First-principles data

Task: estimate the r2SCAN result for the (100) surface of InAlPAs (Pmn21) (8.2 Å film).
Answer: surface energy γ 0.77 J m-2

Q: What does LDA give for an In dopant on a Sn site (site 2 of 2) in Sn2NbZrS8 (Pm, no. 6) (1 in every 8 substituted) (remark: doubtful: it includes the strain energy of another functional's geometry)?
A: The ΔE_sub is -0.06 eV.

Q: What does PBEsol give for a neutral B interstitial in MoIr6Rh (P-6m2) (24-atom cell, from the pure elements)?
A: The energy of formation is 1.55 eV.

Q: What does PET-MAD-S 1.6 (machine-learned potential) give for a neutral P vacancy (site 2 of 4) in GaCu4P10 (R3m, no. 160) (30-atom cell, μ_i = μ_i(pure element))?
A: The energy of formation is 1.50 eV.

Q: What does r2SCAN+rVV10 give for ordered W0.5Mo0.5Se2 (R3m, no. 160)?
A: The calculated largest energy gap near the Fermi level is 1.052 eV and the calculated ε(lowest unoccupied) − ε(highest occupied) is 1.052 eV.
When W0.5Mo0.5Se2 (monolayer, P63/mmc) is measured, the optical gap is 1.63 eV (monolayer, 12 K, photoluminescence).

Q: What does PBEsol give for Al2Co3Mo3 (10-10) (R32, no. 155) (10.0 Å thick)?
A: The surface energy γ is 2.45 J m-2.

Task: estimate the PET-MAD-S 1.6 (machine-learned potential) result for the (11-20) surface of FrZnAs (P-6m2) (4.2 Å film).
Answer: surface energy γ 0.31 J m-2

Task: estimate the r2SCAN result for InZnY2 (110) (P4/mmm, no. 123) (10.1 Å thick).
Answer: surface energy γ 1.09 J m-2

Q: What does PBEsol give for FeW3 (Fm-3m)?
A: The lattice constant a is 6.157 Å, the mass density is 17.29 g/cm3, the mean nearest-neighbour distance is 2.666 Å and the minimum distance between any two atoms is 2.666 Å.

Task: estimate the PBEsol+SOC result for KFrCl2 (R-3m, no. 166).
Answer: lowest zone-center optical phonon frequency (negative if imaginary) 60.35 cm⁻¹

Task: estimate the LDA result for Ir4W3MoZr4Hf4 (P-43m, no. 215).
Answer: E_form -0.46 eV per atom

Task: estimate the r2SCAN result for Ru5Y6Mg (001) (Immm, no. 71) (7.2 Å thick).
Answer: mean nearest-neighbour distance 2.890 Å, film thickness (nucleus to nucleus) 5.142 Å and minimum distance between any two atoms 2.808 Å

Q: What does r2SCAN give for Sn2Te5 (010) (C2/m, no. 12) (4.3 Å thick)?
A: The CBM depth below vacuum is 3.90 eV.

Task: estimate the HLE16 result for CdTlSbBr6 (11-20) (P312, no. 149) (14.3 Å thick).
Answer: calculated band gap 3.36 eV

Task: estimate the HSE06 result for an Au dopant on an Ag site (13-fold site) in InCuAg4 (P4/mmm, no. 123) (1 in every 16 substituted).
Answer: ΔE_sub -0.31 eV

Q: What does HSE06 give for a Ga dopant on a Ge site (4-fold site) in IrBaGe3 (I4mm, no. 107) (1 in every 15 substituted)?
A: The ΔE_sub is 0.18 eV.